Calculated properties

Cs3CoO2 in Pnma | r²SCAN+rVV10 | atomic volume: 27.3 Å3/atom
C7H13InO2 in P-1 | r²SCAN+rVV10 | atomic volume: 9.3 Å3/atom [lab value: volume = 9.91 Å³/atom (90 K, diffraction)]
ScMg6Ag in P-6m2 | DFT-r2SCAN | atomic volume: 21.8 Å3/atom
Mn2NbTe3 in P21/m | r²SCAN+rVV10 | atomic volume: 26.7 Å3/atom